formula & space group & case & measured & functional & remark & result \\
\hline
rock-salt ZnO(0 0 1) surface & Fm-3m, #225 & 10.7 Å thick film & - & GGA-PBEsol & - & average nearest-neighbor distance ⟨d$_{NN}$⟩ 2.122 Å; geometric slab thickness excluding atomic radii 8.573 Å; shortest interatomic contact 2.105 Å \\
Mo2S3Se & C2/m & - & - & PBE+D3(BJ) & - & mean layer spacing 6.146 Å \\
CdSbS$_{2}$Cl(0 0 1) surface & Pnma, #62 & 12.8 Å thick film & - & DFT-LDA & - & computed minimum direct band gap 0.744 eV \\
Cd$_{3}$MnTe$_{4}$ & Pmm2, #25 & I substituting for Te (next to 3 Cd and 1 Mn), on 1 of 16 sublattice sites & - & r2SCAN meta-GGA & - & substitutional energy 1.07 eV \\
HfO$_{2}$ & P4$_{2}$/nmc, #137 & - & HfO2 (P21/c): volume 11.53 Å³/atom (diffraction) & r2SCAN meta-GGA & - & atomic volume 10.9 Å3/atom \\
Bi3SbSe2Te4 & - & sheet & - & revPBE & doubtful & VBM depth below vacuum 5.12 eV \\
ordered Mg$_{0.125}$Zn$_{0.875}$O & P3m1, #156 & neutral missing O atom (site 7 of 8), 48 atoms per supercell & - & HSE06 hybrid DFT & - & computed max. energy gap near E$_{F}$ 2.267 eV; computed electronic gap between occupied and empty levels 2.267 eV \\
Cr3Si-type Mo$_{3}$Os & - & Au substituting for Os, on 1 of 8 sublattice sites & - & GGA-PBEsol & - & DOS within ~0.4 eV of E$_{F}$ 0.962 states/eV per atom \\
Sn(0001) surface & P6$_{3}$/mmc, #194 & 3.8 Å film with H-terminated surfaces & - & rVV10 & - & VBM depth below vacuum 5.06 eV \\
Fe$_{2}$RuCo$_{3}$Ni$_{6}$ & Cm, #8 & - & - & AM05 & doubtful: it includes the strain energy of another functional's geometry & excess enthalpy over a mechanical mixture of R3m FeCoNi$_{2}$ and R3m RuCoNi$_{2}$ -6.836 meV atom⁻¹ \\
GaAl & C2/m & (100) surface, 9.5 Å film & - & GGA-PBEsol & - & average nearest-neighbor distance ⟨d$_{NN}$⟩ 2.833 Å; geometric slab thickness excluding atomic radii 7.155 Å; shortest interatomic contact 2.832 Å \\
GeSi$_{2}$N$_{4}$ & P2$_{1}$/m, #11 & C substituting for N (site 3 of 4), on 1 of 16 sublattice sites & - & GGA-PBEsol & - & cell spin magnetic moment 1 μB; largest on-site spin moment 0.378 μB \\
Cs$_{2}$PdHgI$_{3}$Cl$_{3}$ & Fmm2, #42 & - & - & DFT-LDA & - & relative permittivity ε$_{r}$ (electronic contribution, averaged over directions) 5.271; mean long-wavelength refractive index 2.296 \\
Sb$_{8}$S$_{6}$TeSe$_{5}$ & Pm, #6 & - & - & MACE-MPA-0+D3(BJ) (machine-learned potential) & - & E$_{form}$ -0.31 eV per atom \\
Ta$_{2}$Nb$_{3}$WC$_{6}$(1 0 0) surface & C2/m, #12 & 9.4 Å thick film & - & GGA-PBEsol & - & work function 4.15 eV \\
BiSbTe$_{3}$ & R3m, #160 & sheet, 1L & - & PBE+D3(BJ) & doubtful & electron affinity (EA) 4.27 eV \\